DFT results

We ran DFT (r2SCAN) on Bi-site Pb (Pb(Bi)) in ZnBi (Pbca, no. 61) (6.25% Pb) (remark: doubtful) and found that its density of electronic states g(E) within roughly 0.4 eV on either side of the Fermi level is 0.138 states/eV per atom.
As measured, NaO2 (Fm-3m) has a formation enthalpy of -260.2 kJ/mol (298 K). When NaO2 (Pnnm, no. 58) is calculated with DFT-PBEsol, the heat of formation is -0.79 eV/atom.
When Ga substituting for Ni in rutile NiF2 (P42/mnm) (1 in 8) is calculated with DFT-PBEsol, the unit-cell parameter a is 4.658 angstrom, the c-axis length is 3.061 angstrom and the change in average atomic volume is 1.955 %.
When In-site Cd (Cd(In)) in InGa3S4 (P3m1, no. 156) (1 in 4) is calculated with rev-vdW-DF2 (remark: doubtful), the net spin magnetisation per cell is 0.126 μB and the largest atomic spin magnetic moment is 0.014 μB.
We ran DFT-PBEsol on the MgCdZn2S4 (11-20) surface (R3m, no. 160) (3.9 Å film) and found that its specific surface energy is 0.40 J m⁻².
We ran PBE0@PBE on Ba7SrZn4S12 (Pm) and found that its calculated bandgap energy is 3.83 eV.
We ran DFT (r2SCAN) on the (110) surface of HfSiO4 (I41/amd) (11.7 Å film) and found that its IP is 8.26 eV.
We ran DFT-PBEsol on a neutral native Sb interstitial (Sb(i)) in Li2BiSbO6 (R3, no. 146) (40-atom cell, from the pure elements) and found that its E_f is -2.28 eV.
When AlGa3H12 (R-3m, no. 166) is calculated with DFT (r2SCAN), the atomic volume is 12.0 Å³ per atom.
Experiment gives PdAs2 (Pa-3) a volume of 17.81 Å³/atom (diffraction). When pyrite-type PdAs2 is calculated with DFT (LDA), the atomic volume is 17.6 Å³ per atom.
We ran DFT (r2SCAN) on a neutral Pd vacancy (next to 12 Pd) in LiPd7 (Fm-3m) (32-atom cell, Pd-rich) and found that its E_f is 1.54 eV.
When TiIrO4 (Cmmm, no. 65) is calculated with DFT (r2SCAN), the density of electronic states g(E) within roughly 0.4 eV on either side of the Fermi level is 0.363 states/eV per atom.